Calculated properties

alpha-cristobalite silica [P41212, #92], +1% [001] uniaxial strain by Tersoff (force field) (remark: without LO-TO splitting) → maximum zone-center phonon frequency (no LO-TO splitting) 1232 cm⁻¹ [measured: unstrained SiO2 (P41212): highest zone-centre phonon 1196 cm⁻¹ (powder, infrared spectroscopy)]
CdMgTe2 [P3m1], -0.8% biaxial strain in the (0001) plane by DFT (PBEsol) (remark: without LO-TO splitting) → maximum zone-center phonon frequency (no LO-TO splitting) 249 cm⁻¹
Ti5HfN6 [P-31m, #162] by MACE-MPA-0 (machine-learned potential) (remark: without LO-TO splitting) → maximum zone-center phonon frequency (no LO-TO splitting) 568 cm⁻¹
ordered Sn0.25Si0.75 [R3m, #160], in the unit cell of GeSi3 by CHGNet 0.3.0 (machine-learned potential) (remark: without LO-TO splitting) → maximum zone-center phonon frequency (no LO-TO splitting) 432 cm⁻¹
YInCs2Br6 [Fm-3m, #225] by r²SCAN+SOC (remark: without LO-TO splitting) → maximum zone-center phonon frequency (no LO-TO splitting) 185 cm⁻¹
B2 MgAg [Pm-3m], +3% uniaxial strain along [110], other dimensions held by EAM (force field) (remark: without LO-TO splitting) → maximum zone-center phonon frequency (no LO-TO splitting) 239 cm⁻¹
cadmium iodide, two-dimensional crystal by DFT (PBE) (remark: without LO-TO splitting) → maximum zone-center phonon frequency (no LO-TO splitting) 140 cm⁻¹
MgCdNF [P3m1] by SevenNet-0 (machine-learned potential) (remark: without LO-TO splitting) → maximum zone-center phonon frequency (no LO-TO splitting) 524 cm⁻¹
hcp cadmium [P63/mmc, #194], under an applied pressure of 2 GPa by DFT (LDA) (remark: without LO-TO splitting) → maximum zone-center phonon frequency (no LO-TO splitting) 123 cm⁻¹
Sr2NaSiI [P4mm, #99], +2% strain along the [001] axis, no transverse cell relaxation by PET-OMat-S (machine-learned potential) (remark: without LO-TO splitting) → maximum zone-center phonon frequency (no LO-TO splitting) 227 cm⁻¹
lead titanate [Amm2, #38], in the unit cell of BaTiO3 by DFT (PBEsol) (remark: without LO-TO splitting) → maximum zone-center phonon frequency (no LO-TO splitting) 569 cm⁻¹ [measured: unstrained PbTiO3 (tetragonal perovskite, P4mm): highest zone-centre phonon 626.8 cm⁻¹ (ceramic, 300 K, unpolarised Raman)]
Ga2CaP2 [P63/mmc, #194], under an applied pressure of 2 GPa by DFT (LDA) (remark: without LO-TO splitting) → maximum zone-center phonon frequency (no LO-TO splitting) 338 cm⁻¹
W2HgMgO8 [P2, #3] by CHGNet 0.3.0 (machine-learned potential) (remark: without LO-TO splitting) → maximum zone-center phonon frequency (no LO-TO splitting) 783 cm⁻¹
GaInHgTe4 [I-4, #82], +2.25% (001) biaxial strain, out-of-plane dimension fixed by DFT (r2SCAN) (remark: without LO-TO splitting) → maximum zone-center phonon frequency (no LO-TO splitting) 197 cm⁻¹
Tc2ThSi2 [I4/mmm, #139], +1.6% (001) biaxial strain, out-of-plane dimension fixed by SevenNet-l3i5 (machine-learned potential) (remark: without LO-TO splitting) → maximum zone-center phonon frequency (no LO-TO splitting) 326 cm⁻¹
zinc-blende GaAs [F-43m] by MACE-MPA-0 (machine-learned potential) (remark: without LO-TO splitting) → maximum zone-center phonon frequency (no LO-TO splitting) 247 cm⁻¹ [measured: highest zone-centre phonon 267.5 cm⁻¹ (zone-centre TO phonon)]
TiMoHf2O8 [Pmm2, #25] by SevenNet-l3i5 (machine-learned potential) (remark: without LO-TO splitting) → maximum zone-center phonon frequency (no LO-TO splitting) 745 cm⁻¹
lithium indium diselenide [P-4m2, #115] by SevenNet-l3i5 (machine-learned potential) (remark: without LO-TO splitting) → maximum zone-center phonon frequency (no LO-TO splitting) 323 cm⁻¹
InScAsCl [R3m], at 8 GPa by r²SCAN+rVV10 (remark: without LO-TO splitting) → maximum zone-center phonon frequency (no LO-TO splitting) 413 cm⁻¹
CuNiRu2 [R3m, #160] by PET-OMat-S (machine-learned potential) (remark: without LO-TO splitting) → maximum zone-center phonon frequency (no LO-TO splitting) 260 cm⁻¹
BaTiO2S [P4/mmm] by DFT (PBEsol) (remark: without LO-TO splitting) → maximum zone-center phonon frequency (no LO-TO splitting) 374 cm⁻¹
zinc-blende AlAs [F-43m], +1.5% shear strain between [001] and [110] by DFT (PBE) (remark: without LO-TO splitting) → maximum zone-center phonon frequency (no LO-TO splitting) 348 cm⁻¹ [measured: unstrained AlAs (zinc blende, F-43m): highest zone-centre phonon 363 cm⁻¹ (Raman)]
ordered Si0.5Ge0.5 [Pmm2, #25], (001) plane strained biaxially by +1.6% by GFN1-xTB (tight binding) (remark: without LO-TO splitting) → maximum zone-center phonon frequency (no LO-TO splitting) 389 cm⁻¹ [measured: Si0.5Ge0.5 (diamond-type random alloy, Fd-3m): highest zone-centre phonon 490 cm⁻¹ (film, 300 K, Raman scattering)]
TlNa2 [P6/mmm] by DFT (PBEsol) (remark: without LO-TO splitting) → maximum zone-center phonon frequency (no LO-TO splitting) 163 cm⁻¹
SMoO6 [P4212, #90] by MACE-MPA-0 (machine-learned potential) (remark: without LO-TO splitting) → maximum zone-center phonon frequency (no LO-TO splitting) 1200 cm⁻¹
Pb3Ba [Pm-3m, #221] by DFT (r2SCAN) (remark: without LO-TO splitting) → maximum zone-center phonon frequency (no LO-TO splitting) 111 cm⁻¹
Bi2PbTe4 [I-4m2, #119] by DFT (PBE) (remark: without LO-TO splitting) → maximum zone-center phonon frequency (no LO-TO splitting) 100 cm⁻¹
NiPt2Ru [P4/mmm, #123] by DFT (PBEsol) (remark: without LO-TO splitting) → maximum zone-center phonon frequency (no LO-TO splitting) 223 cm⁻¹
AlIn2As2Sb [P3m1, #156], (0001) plane strained biaxially by -1.6% by DFT (PBEsol) (remark: without LO-TO splitting) → maximum zone-center phonon frequency (no LO-TO splitting) 341 cm⁻¹
KAgF2 [P-3m1] by DFT (LDA) (remark: without LO-TO splitting) → maximum zone-center phonon frequency (no LO-TO splitting) 307 cm⁻¹
iron monoaluminide [Pm-3m, #221] by DFT (PBE) (remark: without LO-TO splitting) → maximum zone-center phonon frequency (no LO-TO splitting) 346 cm⁻¹
trigonal tellurium, under an applied pressure of 6 GPa by r²SCAN+D3(BJ) (remark: without LO-TO splitting) → maximum zone-center phonon frequency (no LO-TO splitting) 138 cm⁻¹ [measured: Te (trigonal, P3121) at ambient pressure: highest zone-centre phonon 140 cm⁻¹ (300 K, Raman scattering)]